PbIn (R-3m, #166); DFT (r2SCAN); net spin moment: 0.00 Bohr magnetons per atom
BiSb (I4mm); vdW-DF-cx, for its lowest face; surface energy γ: 0.34 J m-2; work function: 4.33 eV
ErMg2 (P63/mmc); PBEsol, at 300 K with vibrations; finite-temperature volume V at room temperature (DFT-PBEsol, vibrations included): 25.16 Å³/atom [measured: volume = 25.20 Å³/atom (diffraction)]
FrHBr2 (C2/m, #12); hybrid DFT (HSE06); calculated energy band gap: 5.20 eV
NbCsN2 (I-42d, #122); DFT (r2SCAN); high-frequency relative permittivity: 6.52; min ω_opt(Γ): 37 cm⁻¹; maximum zone-center phonon frequency with LO-TO splitting: 1040 cm⁻¹; mean polar phonon frequency: 100 cm⁻¹
LiRbGeF6 (F-43m, #216); DFT (r2SCAN) (remark: without LO-TO splitting); highest optical phonon frequency at Γ: 602 cm⁻¹
GaSr3Na3P4 (P63mc, #186); DFT (r2SCAN); E_f: -0.96 eV atom⁻¹
antimony trifluoride (Ama2, #40); hybrid DFT (HSE06); calculated minimum vertical gap between the valence and conduction bands: 6.34 eV
MnAs2 (I212121); r²SCAN+rVV10; mh* along the heaviest direction: 2.02 m₀; energy separation to the next band at the valence band maximum: 0.27 eV; minimum CB to CB+1 separation ΔE_min around the CBM: 0.36 eV; minimum energy spacing between the highest and second-highest valence bands near the band edge: 0.19 eV
bismuth uranate (P-3m1, #164); hybrid DFT (HSE06); calculated energy band gap: 2.63 eV
Cd3O2S (Cmc21, #36); hybrid DFT (HSE06); net spin moment: 0.00 Bohr magnetons per atom
LiMoAlSi (P4/nmm); DFT (PBEsol); density ρ: 4.90 g/cc; D(EF): 0.13 per eV per atom